Formula & Space group & System & measured & Functional & Remark & Electron affinity [eV] \\
\hline
(10-10)-oriented WTeO6 surface & R-3, #148 & 5.9 Å film & - & HSEsol & - & 6.38 \\
TiS3 & P2_1/m, #11 & two-dimensional crystal, 2 layers & - & revPBE & - & 5.06 \\
(11-20)-oriented Sn2GeSi surface & R3m, #160 & 4.3 Å film, hydrogen-capped & - & HSE06 hybrid DFT & - & 2.88 \\
(110)-oriented rock-salt NaBr surface & Fm-3m, #225 & 16.7 Å film & NaBr (Fm-3m): electron affinity = 0.4 eV (experimental parameter quoted from the review by Poole et al.) & DFT (PBE) & - & 2.24 \\
(111)-oriented LaB6 surface & Pm-3m, #221 & 4.8 Å film & - & DFT (PBEsol) & - & 3.95 \\
monoclinic HfO2 & P21/c & (001) surface, 5.2 Å film & HfO2 (phase not stated): electron affinity = 2.5 eV & DFT (PBEsol) & doubtful: the cells may differ in a second way, such as a distortion that only some of them made, so their differences needn't come from the stated change & 2.89 \\
VCl3 & R-3, #148 & two-dimensional crystal, 2 layers & - & r2SCAN+rVV10 & - & 6.00 \\
GaAs & - & thin film exposing the (110) face, about 8 Å thick, with P for the outermost As & - & DFT (PBEsol) & - & 4.17 \\
(11-20)-oriented Cd2SSe surface & R3m, #160 & 4.2 Å film & - & DFT (PBE) & - & 3.58 \\
BiSbS3 & Cm & sheet, 2 layers & - & DFT-LDA & doubtful & 5.16 \\
(10-10)-oriented wurtzite AlSb surface & - & 3.8 Å film & AlSb (cubic, F-43m): electron affinity = 3.6 eV & DFT (PBEsol) & - & 3.42 \\
(001)-oriented YLaO3 surface & C2/m, #12 & 17.2 Å film & - & DFT-LDA & - & 1.75 \\
SnS & Pnma & (010) surface, 4.0 Å film & SnS (Pnma): electron affinity = 3.65 eV (single crystal, 300 K, XPS and IPES) & HSE06 hybrid DFT & - & 3.71 \\
(100)-oriented Ag2Na3Cl5 surface & C2/m, #12 & 11.5 Å film & - & DFT (PBE) & - & 4.43 \\
TiPBr & P3m1, #156 & two-dimensional crystal, 1 layer & - & r2SCAN+D3(BJ) & doubtful & 4.15 \\
(11-20)-oriented Al3PAs2 surface & P3m1, #156 & 4.0 Å film & - & r2SCAN+D3(BJ) & - & 3.68 \\
(100)-oriented AlIn2As2Sb surface & Imm2, #44 & 4.4 Å film & - & DFT (PBE) & - & 3.81 \\
(11-20)-oriented AlInN2 surface & P3m1, #156 & 8.3 Å film & - & HSE06@PBE & - & 4.19 \\
GeSe & - & neutral Se monovacancy (V_Se) in a sheet, 36-atom cell & - & DFT (PBE) & doubtful & 3.72 \\
Sb4Se3Te3 & Pmn2_1, #31 & two-dimensional crystal, 1 layer & - & HSE06@PBE & - & 3.91 \\
(010)-oriented HfSiO4 surface & Cmmm, #65 & 13.0 Å film & - & DFT (PBE) & - & 5.93 \\
(001)-oriented SnGeO4 surface & P2_1/c, #14 & 4.9 Å film & - & HSE06 hybrid DFT & - & 6.08 \\
(100)-oriented AlSc2N3 surface & Cmc2_1, #36 & 16.0 Å film & - & PW91 & - & 1.84 \\
BiSb3S2Te4 & - & sheet & - & HSE06@PBE & - & 4.03 \\